Relaxed structures from a DFT study of interstitial Co in As2Se3 (P21/c)

They can include metastable forms and reference structures, such as a clean host or a free molecule. Learned potentials proposed many of the starting structures, and made any amorphous part.

A periodic cell (24 As, 1 Co and 36 Se atoms, charge -3, net moment 2 μB), relaxed in DD-RSH-CAM:
61
Lattice="0 9.9959 0 0.1042 0 12.0943 12.9675 0 0.0064" pbc="T T T"
As 3.865 6.937 0.05
As 8.147 6.683 0.166
Se 8.844 8.682 1.246
Se 4.503 8.919 1.194
Se 12.926 8.906 1.307
Se 2.086 2.234 1.436
Se 10.608 2.017 1.484
Se 6.153 2.151 1.468
Co 12.804 5.159 1.513
Se 6.513 5.945 1.84
Se 2.295 6.129 1.78
Se 10.381 5.496 2.04
As 6.04 8.065 2.836
As 10.306 7.692 2.916
As 1.55 8.215 2.888
As 0.468 3.107 3.05
As 4.778 3.112 3.222
As 9.273 2.983 3.28
Se 4.151 0.998 4.161
Se 8.611 0.842 4.279
Se 0.354 6.919 4.586
Se 4.628 7.121 4.561
Se 0.19 0.51 4.711
Se 8.784 7.025 4.698
Se 6.439 3.778 4.85
Se 1.926 3.869 4.784
Se 10.96 3.586 4.863
As 2.562 1.789 5.843
As 7.055 1.727 5.898
As 11.499 1.526 6.03
As 6.093 8.276 6.132
As 10.295 8.179 6.204
As 1.546 8.289 6.204
Se 10.879 6.109 7.215
Se 6.632 6.225 7.223
Se 2.382 6.231 7.271
Se 4.124 3.001 7.424
Se 8.447 2.899 7.527
Se 12.783 2.902 7.594
Se 4.565 9.153 7.783
Se 12.966 8.947 7.928
Se 8.817 9.049 7.928
As 4.007 7.052 8.81
As 12.438 6.824 8.948
As 8.231 6.943 8.903
As 2.749 2.031 9.142
As 11.46 1.831 9.321
As 7.04 1.975 9.268
Se 2.216 4.2 10.149
Se 10.859 3.97 10.303
Se 6.517 4.098 10.252
Se 2.709 8.153 10.513
Se 10.983 7.716 10.646
Se 6.889 7.953 10.647
Se 4.296 1.283 10.838
Se 13.028 1.097 10.893
Se 8.59 1.176 10.941
As 0.843 3.339 11.904
As 4.891 3.33 11.911
As 12.959 7.005 11.872
As 9.31 3.211 11.976

A periodic cell (24 As and 36 Se atoms), relaxed in HSE06:
60
Lattice="0 9.9959 0 0.1042 0 12.0943 12.9675 0 0.0064" pbc="T T T"
As 8.092 6.721 0.15
As 12.431 6.713 0.141
As 3.775 6.776 0.139
Se 0.07 8.769 1.17
Se 4.43 8.817 1.175
Se 8.765 8.758 1.177
Se 1.919 2.034 1.482
Se 10.543 1.986 1.482
Se 6.217 2.053 1.483
Se 6.552 5.938 1.85
Se 10.907 5.893 1.841
Se 2.271 5.955 1.847
As 1.655 8.048 2.833
As 5.988 8.048 2.841
As 10.315 7.99 2.852
As 0.516 3.019 3.204
As 9.16 2.989 3.204
As 4.851 3.066 3.213
Se 8.546 0.9 4.205
Se 12.92 0.912 4.214
Se 4.254 0.971 4.212
Se 0.301 7.035 4.572
Se 8.927 6.994 4.571
Se 4.603 7.061 4.571
Se 10.718 3.749 4.874
Se 2.063 3.813 4.873
Se 6.432 3.805 4.87
As 11.373 1.711 5.908
As 2.74 1.786 5.917
As 7.05 1.756 5.911
As 1.671 8.239 6.188
As 6.003 8.23 6.191
As 10.326 8.175 6.18
Se 10.984 6.141 7.226
Se 2.351 6.208 7.222
Se 6.621 6.18 7.23
Se 8.457 2.919 7.53
Se 12.751 2.904 7.526
Se 4.12 2.979 7.528
Se 0.136 9.022 7.891
Se 8.821 9 7.888
Se 4.496 9.071 7.895
As 8.203 6.912 8.889
As 12.541 6.913 8.889
As 3.896 6.978 8.899
As 2.744 1.966 9.25
As 7.058 1.936 9.251
As 11.393 1.889 9.262
Se 6.5 4.045 10.25
Se 10.799 3.99 10.252
Se 2.135 4.053 10.26
Se 6.84 7.926 10.618
Se 11.144 7.895 10.615
Se 2.492 7.966 10.616
Se 4.303 1.214 10.922
Se 8.606 1.151 10.921
Se 12.981 1.161 10.919
As 0.629 3.21 11.954
As 9.276 3.186 11.957
As 4.962 3.255 11.951

A periodic cell (24 As and 36 Se atoms), relaxed in DD-RSH-CAM:
60
Lattice="0 9.9959 0 0.1042 0 12.0943 12.9675 0 0.0064" pbc="T T T"
As 8.15 6.749 0.118
As 3.823 6.812 0.1
As 12.473 6.802 0.109
Se 4.509 8.838 1.145
Se 0.128 8.842 1.151
Se 8.807 8.785 1.156
Se 10.538 2.035 1.488
Se 1.893 2.107 1.482
Se 6.204 2.067 1.481
Se 6.609 5.946 1.809
Se 10.968 5.944 1.809
Se 2.305 5.997 1.806
As 10.365 8.027 2.825
As 1.719 8.098 2.799
As 6.057 8.051 2.815
As 9.136 3.026 3.202
As 0.5 3.089 3.208
As 4.833 3.076 3.209
Se 8.542 0.929 4.204
Se 4.221 0.983 4.204
Se 12.908 0.981 4.208
Se 8.986 7.009 4.542
Se 0.352 7.082 4.529
Se 4.656 7.061 4.532
Se 6.405 3.812 4.873
Se 10.677 3.798 4.879
Se 2.064 3.852 4.869
As 2.726 1.819 5.917
As 7.034 1.762 5.907
As 11.369 1.764 5.904
As 6.056 8.23 6.151
As 10.361 8.207 6.156
As 1.713 8.283 6.155
Se 6.686 6.191 7.205
Se 11.049 6.182 7.203
Se 2.378 6.25 7.199
Se 8.432 2.932 7.528
Se 4.118 3.008 7.529
Se 12.733 2.963 7.527
Se 0.172 9.091 7.842
Se 4.553 9.101 7.847
Se 8.847 9.033 7.858
As 8.265 6.934 8.861
As 3.95 7.011 8.857
As 12.588 6.99 8.865
As 2.726 2.012 9.25
As 11.374 1.949 9.26
As 7.044 1.95 9.259
Se 10.766 4.045 10.249
Se 6.488 4.061 10.249
Se 2.137 4.107 10.253
Se 6.895 7.948 10.586
Se 2.563 8.016 10.577
Se 11.181 7.975 10.582
Se 4.273 1.241 10.924
Se 8.602 1.183 10.926
Se 12.958 1.23 10.923
As 0.613 3.281 11.949
As 9.26 3.223 11.96
As 4.951 3.278 11.952

A periodic cell (24 As, 1 Co and 36 Se atoms, net moment 3 μB), relaxed in HSE06 with forces of up to 0.16 eV/Å left:
61
Lattice="0 9.9959 0 0.1042 0 12.0943 12.9675 0 0.0064" pbc="T T T"
As 12.524 6.899 0.086
As 3.814 6.742 0.192
Co 7.457 4.627 0.595
Se 8.418 8.528 1.248
Se 4.552 8.737 1.234
Se 0.129 8.89 1.225
Se 1.919 2.128 1.505
Se 6.192 2.208 1.475
Se 10.619 1.99 1.585
Se 10.925 5.965 1.695
Se 2.21 5.97 1.846
Se 6.009 5.543 2.197
As 10.224 8.002 2.743
As 1.733 8.091 2.838
As 5.985 7.8 2.948
As 9.173 3.005 3.273
As 0.56 3.136 3.253
As 4.799 3.083 3.314
Se 12.912 1.017 4.21
Se 4.29 0.887 4.255
Se 8.603 0.898 4.28
Se 9.049 6.977 4.589
Se 0.368 7.113 4.582
Se 4.394 7.113 4.701
Se 6.467 3.745 4.905
Se 2.129 3.829 4.934
Se 10.695 3.833 4.936
As 2.76 1.736 5.913
As 11.398 1.782 5.937
As 7.049 1.695 5.975
As 10.438 8.231 6.138
As 1.8 8.289 6.173
As 5.9 8.287 6.175
Se 6.602 6.237 7.15
Se 11.15 6.241 7.242
Se 2.349 6.258 7.29
Se 4.138 2.916 7.552
Se 8.417 2.935 7.593
Se 12.777 2.976 7.564
Se 8.855 9.091 7.753
Se 0.265 9.17 7.853
Se 4.498 9.114 7.973
As 8.238 6.989 8.741
As 3.942 7 8.948
As 12.7 7.093 8.889
As 2.711 1.934 9.249
As 7.065 1.94 9.334
As 11.423 1.928 9.275
Se 2.168 4.062 10.23
Se 10.761 4.026 10.272
Se 6.487 4.071 10.372
Se 6.894 7.853 10.52
Se 11.327 8.149 10.563
Se 2.577 8.009 10.673
Se 8.595 1.086 10.976
Se 4.253 1.171 10.952
Se 12.983 1.218 10.967
As 8.591 6.681 11.826
As 9.392 3.075 11.995
As 0.641 3.294 11.957
As 4.771 3.257 11.955

A periodic cell (24 As, 1 Co and 36 Se atoms, net moment 1 μB), relaxed in HSE06 with forces of up to 0.11 eV/Å left:
61
Lattice="0 9.9959 0 0.1042 0 12.0943 12.9675 0 0.0064" pbc="T T T"
As 12.511 6.877 0.113
As 3.812 6.74 0.175
Co 7.42 4.567 0.546
Se 8.491 8.508 1.213
Se 4.545 8.737 1.217
Se 0.135 8.89 1.215
Se 1.922 2.119 1.51
Se 6.231 2.221 1.452
Se 10.573 2.033 1.551
Se 2.221 5.979 1.847
Se 10.979 5.963 1.771
Se 6.041 5.551 2.144
As 10.253 8.008 2.778
As 1.728 8.097 2.841
As 6.002 7.808 2.91
As 0.551 3.125 3.25
As 9.155 3.025 3.27
As 4.83 3.088 3.292
Se 4.299 0.907 4.238
Se 12.917 1.009 4.221
Se 8.601 0.913 4.274
Se 9.032 6.976 4.588
Se 0.357 7.112 4.58
Se 4.448 7.082 4.67
Se 6.478 3.749 4.907
Se 2.123 3.831 4.924
Se 10.695 3.825 4.938
As 2.772 1.751 5.908
As 11.398 1.781 5.944
As 7.049 1.702 5.978
As 10.423 8.232 6.138
As 1.765 8.285 6.189
As 5.921 8.263 6.175
Se 6.611 6.212 7.164
Se 11.133 6.235 7.228
Se 2.339 6.246 7.281
Se 4.142 2.928 7.556
Se 8.422 2.94 7.589
Se 12.773 2.979 7.573
Se 8.858 9.057 7.788
Se 4.503 9.104 7.949
Se 0.23 9.157 7.865
As 8.251 6.947 8.745
As 3.925 6.997 8.934
As 12.656 7.07 8.897
As 2.718 1.942 9.256
As 7.07 1.969 9.349
As 11.403 1.96 9.294
Se 2.164 4.069 10.234
Se 10.789 4.078 10.28
Se 6.469 4.108 10.373
Se 6.934 7.827 10.55
Se 11.255 8.08 10.584
Se 2.561 8.004 10.659
Se 8.616 1.144 10.982
Se 4.255 1.18 10.954
Se 12.974 1.226 10.964
As 8.541 6.597 11.896
As 9.348 3.175 11.99
As 0.647 3.289 11.962
As 4.801 3.272 11.954

A periodic cell (24 As, 1 Co and 36 Se atoms, charge -1, net moment 2 μB), relaxed in HSE06:
61
Lattice="0 9.9959 0 0.1042 0 12.0943 12.9675 0 0.0064" pbc="T T T"
As 8.225 6.69 0.149
As 3.625 6.468 0.306
Se 4.412 8.539 1.172
Se 8.874 8.744 1.165
Se 0.272 8.95 1.369
Se 10.519 2.003 1.548
Se 6.166 2.002 1.551
Se 1.93 2.179 1.564
Se 11.083 5.919 1.815
Se 6.784 5.845 1.88
Se 2.211 5.826 2.15
As 6.078 7.937 2.801
As 10.45 8.017 2.826
As 1.715 8.043 2.995
As 4.811 3.037 3.279
As 9.095 2.982 3.255
As 0.527 3.103 3.307
Se 4.207 0.938 4.274
Se 8.52 0.876 4.251
Se 12.89 0.972 4.263
Se 9.023 6.92 4.477
Se 0.228 7.047 4.638
Se 4.728 6.966 4.553
Se 6.39 3.776 4.944
Se 10.625 3.778 4.932
Se 2.078 3.812 5.003
As 11.337 1.738 5.946
As 7.016 1.714 5.956
As 2.733 1.757 6.016
As 6.178 8.132 6.117
As 10.349 8.131 6.148
As 1.553 8.326 6.189
Se 10.995 6.114 7.235
Se 6.622 6.133 7.312
Se 2.36 6.371 7.257
Se 8.407 2.861 7.597
Se 12.701 2.908 7.594
Se 4.099 2.991 7.619
Se 12.816 9.149 7.732
Se 4.688 9.2 7.684
Se 8.826 8.969 7.864
As 12.526 7.062 8.838
As 8.263 6.887 8.909
As 3.823 7.344 8.93
As 11.382 1.837 9.33
As 6.985 1.918 9.325
As 2.687 2.005 9.347
Se 2.327 8.815 10.023
Se 10.725 3.935 10.28
Se 6.48 4.036 10.326
Se 2.098 4.132 10.34
Se 11.121 7.919 10.61
Se 6.9 7.855 10.651
Se 8.54 1.119 10.987
Se 4.22 1.211 11.026
Se 12.961 1.181 11.018
Co 1.644 7.603 11.93
As 9.222 3.158 12.01
As 0.594 3.274 12.028
As 4.934 3.262 12.031
As 12.463 6.427 11.96

A periodic cell (24 As, 1 Co and 36 Se atoms, charge -2, net moment 1 μB), relaxed in HSE06 with forces of up to 0.12 eV/Å left:
61
Lattice="0 9.9959 0 0.1042 0 12.0943 12.9675 0 0.0064" pbc="T T T"
As 7.985 6.407 0.142
As 12.53 6.785 0.072
As 3.958 6.759 0.185
Se 0.196 8.807 1.156
Se 4.508 8.84 1.236
Se 8.967 9.041 1.156
Se 6.229 1.899 1.488
Se 1.886 2.102 1.475
Se 10.6 2.164 1.451
Se 6.472 5.55 1.691
Se 10.982 5.963 1.729
Se 2.363 5.934 1.84
Co 8.012 7.281 2.424
As 10.333 8.072 2.732
As 1.783 8.043 2.808
As 6.072 8.601 3.014
As 4.867 2.956 3.202
As 0.506 3.107 3.207
As 9.153 3.07 3.17
Se 8.6 0.945 4.169
Se 12.915 0.983 4.186
Se 4.238 0.899 4.29
Se 0.382 7.073 4.535
Se 4.735 7.169 4.486
Se 8.475 6.745 4.746
Se 6.403 3.781 4.855
Se 10.698 3.816 4.854
Se 2.066 3.889 4.863
As 7.089 1.732 5.874
As 2.704 1.843 5.914
As 11.364 1.766 5.875
As 10.028 8.094 6.023
As 1.775 8.239 6.155
As 6.048 8.16 6.229
Se 10.942 6.195 7.167
Se 2.372 6.229 7.264
Se 6.446 6.118 7.385
Se 8.459 2.897 7.511
Se 4.132 2.971 7.532
Se 12.73 2.955 7.511
Se 0.161 9.094 7.768
Se 8.716 8.947 7.914
Se 4.468 9.092 7.908
As 12.523 7.017 8.788
As 8.098 6.881 8.973
As 3.924 7.025 8.96
As 7.088 1.836 9.213
As 11.371 1.93 9.238
As 2.767 1.961 9.255
Se 6.549 3.953 10.226
Se 10.748 4.037 10.202
Se 2.181 4.061 10.258
Se 11.179 7.95 10.578
Se 6.802 7.892 10.725
Se 2.545 7.969 10.714
Se 8.653 1.119 10.879
Se 4.311 1.184 10.921
Se 12.947 1.221 10.915
As 9.231 3.22 11.907
As 0.622 3.278 11.931
As 5.045 3.205 11.971

A periodic cell (24 As, 1 Co and 36 Se atoms, charge -3, net moment 2 μB), relaxed in HSE06:
61
Lattice="0 9.9959 0 0.1042 0 12.0943 12.9675 0 0.0064" pbc="T T T"
As 3.873 6.939 0.075
As 8.164 6.65 0.167
Se 4.513 8.923 1.21
Se 8.882 8.634 1.256
Se 12.937 8.835 1.274
Se 2.07 2.206 1.433
Co 12.885 5.137 1.441
Se 10.549 1.975 1.488
Se 6.163 2.163 1.474
Se 6.521 5.923 1.843
Se 2.261 6.052 1.78
Se 10.47 5.381 1.989
As 6.053 8.045 2.84
As 10.337 7.569 2.892
As 1.554 8.113 2.878
As 0.451 3.212 2.995
As 4.787 3.136 3.23
As 9.268 3.02 3.273
Se 4.141 1.012 4.142
Se 8.597 0.843 4.282
Se 0.337 6.922 4.624
Se 4.625 7.12 4.566
Se 0.221 0.555 4.65
Se 8.799 6.949 4.678
Se 1.933 3.895 4.77
Se 10.961 3.591 4.86
Se 6.433 3.782 4.866
As 2.538 1.799 5.807
As 7.062 1.716 5.898
As 11.517 1.519 5.99
As 6.089 8.269 6.146
As 10.28 8.15 6.181
As 1.541 8.327 6.211
Se 10.887 6.103 7.226
Se 6.623 6.217 7.237
Se 2.372 6.268 7.28
Se 4.133 3.026 7.407
Se 8.463 2.89 7.525
Se 12.781 2.906 7.586
Se 4.569 9.162 7.792
Se 8.811 9.039 7.905
Se 12.953 8.987 7.941
As 3.995 7.065 8.838
As 8.237 6.941 8.905
As 12.44 6.859 8.958
As 2.772 2.1 9.14
As 11.436 1.918 9.329
As 7.039 1.979 9.259
Se 2.197 4.21 10.122
Se 6.534 4.107 10.246
Se 10.771 4.02 10.282
Se 2.698 8.157 10.549
Se 10.983 7.736 10.656
Se 6.905 7.942 10.662
Se 4.305 1.299 10.849
Se 8.575 1.161 10.936
Se 13.02 1.288 11.006
As 4.92 3.337 11.908
As 12.928 6.909 11.908
As 9.272 3.194 11.995
As 0.81 3.388 11.991
